DFT results

MgZnGeSiAs4 [I-4], +1.2% uniaxial strain along [110] by HSE -> volume 23.2 Å³ per atom
PbZnTe₂ [R3m], (0001)-plane biaxial strain: -2% by LDA -> volume 32.2 Å³ per atom
MnCo3Fe2Ni2 [P-4m2] by LDA (remark: not the ground state; doubtful) -> elastic constant C13 178.2 GPa, elastic constant C33 342.5 GPa, elastic constant C44 184.5 GPa, largest spin moment on one atom 2.115 μB, magnetocrystalline anisotropy (positive for an easy axis) 0.019 meV/atom, magnetocrystalline anisotropy per volume (positive for an easy axis) 0.299 MJ/m³
FeCoGa [P6₃/mmc] by WC -> net moment 1.01 μB per atom
Sb₂Se₃S [Cm] by r2SCAN+D3(BJ) -> calculated smallest direct gap 1.181 eV
La₂Ru₂GaSi [P4mm], using the La₂Ru₂SnSi cell parameters by r²SCAN -> mean distance to the nearest neighbour 2.675 Å, mean distance from the Ga site to its 4 nearest neighbours 2.569 Å
CoGaGe [P4/nmm], (001)-plane biaxial strain: +1.2% by GGA-PBEsol -> lattice constant a 3.967 Å, lattice constant c 5.420 Å, density 7.837 g/cm³, mean distance to the nearest neighbour 2.455 Å, shortest distance from Ge to its first shell of neighbours 2.443 Å, longest distance from Ge to its first shell of neighbours 2.941 Å
VIrCoGa [F4̄3m] by r²SCAN -> lattice constant a 5.935 Å, density 11.81 g/cm³, mean distance to the nearest neighbour 2.570 Å
HfTa₄W₅ [P4/mmm], [100], [001] shear strain component = +3.6% by r²SCAN -> mean distance to the nearest neighbour 2.764 Å, shortest distance from W to its first shell of neighbours 2.738 Å, longest distance from W to its first shell of neighbours 3.505 Å
GeAs₂S₂Te₂ [Pmm2], at 0.5 GPa by HSE (remark: doubtful) -> density of states within about 0.4 eV of the Fermi level 0.267 states/eV per atom
Ir₂CoNiAl₄ [P4mm] by PET-OMat-S (machine-learned potential) -> volume 12.8 Å³ per atom
pyrite-type GeN₂, uniaxially strained by -3% along [111], zero transverse strain by r²SCAN -> calculated smallest direct gap 3.747 eV
Re₂MoSe₂Te₄ [P3m1] by vdW-DF-C09 -> net moment 0.08 μB per atom
In₂Al₄As₅Sb [P3m1], at 8 GPa by HSE -> calculated smallest direct gap 1.638 eV
MgInF₅ [Immm] by HSE -> lattice constant a 3.677 Å, lattice constant b 6.586 Å, lattice constant c 7.992 Å, density 4.018 g/cm³, mean distance to the nearest neighbour 1.959 Å
Pb₃SnSeTe₂S [Pmm2], (001)-plane biaxial strain: +0.8% by GGA-PBEsol (remark: doubtful: the gap is so narrow that the bands may be crossed or inverted) -> calculated smallest direct gap 0.065 eV
Ta₃Tl₂S₆ [R32] by r²SCAN -> volume 21.8 Å³ per atom
elemental silicon [C2/m], (010)-plane biaxial strain: +1.2% by DD-r2SCANH -> calculated smallest direct gap 1.358 eV [expt.: unstrained Si (diamond, Fd-3m): smallest direct gap = 3.4 eV (approximate)]
antimony(V) chloride [P2₁/c], at 4 GPa by rVV10 -> volume 23.1 Å³ per atom [expt.: SbCl5 (P21/c) at ambient pressure: volume = 27.27 Å³/atom (diffraction)]
CaIr₂In₂ [I4/mmm], initial space group I4/mmm by rMS-RPBEl -> volume 21.9 Å³ per atom
Pt7Al [Fm-3m], at 4 GPa by r²SCAN -> volume 14.8 Å³ per atom
Ta₂AuAl [I4/mmm] by HSE -> calculated band gap 0.00 eV
Ca3SiN3 [R-3], on the lattice of Sr3SiN3 by SCAN -> calculated band gap 0.84 eV
CaLaBiZrO₆ [R3] by HSE -> volume 15.1 Å³ per atom
Ga₂AlN₂P [Imm2] by r2SCAN+D4 -> calculated smallest direct gap 0.705 eV
AsOF [P2₁], (010)-plane biaxial strain: +1% by HSE06+D3(BJ) -> calculated band gap 5.11 eV
Rb₄Te₃Se [Pm] by r²SCAN -> mean electron mass 0.95 electron masses
YRhP [I4₁md] by HSE -> density of states within about 0.2 eV of the Fermi level 0.340 states/eV per atom
matlockite-type BaFBr by PBE0 -> calculated band gap 6.76 eV [expt.: optical gap = 7.6 eV (excitation spectrum threshold)]
TaNb₃S₈ [Imm2], at 3 GPa by GFN1-xTB (tight binding) -> density of states within about 0.4 eV of the Fermi level 0.902 states/eV per atom
RbVBr₃ [P6₃/mmc] by WC -> largest spin moment on one atom 2.535 μB [expt.: ordered moment = 1.5 μB (hexagonal, for V, extrapolated to 0 K)]
Y₂Zr₂BiSb [Cmmm] by optB88-vdW (remark: doubtful: it includes the strain energy of another functional's geometry) -> energy of formation -0.71 eV per atom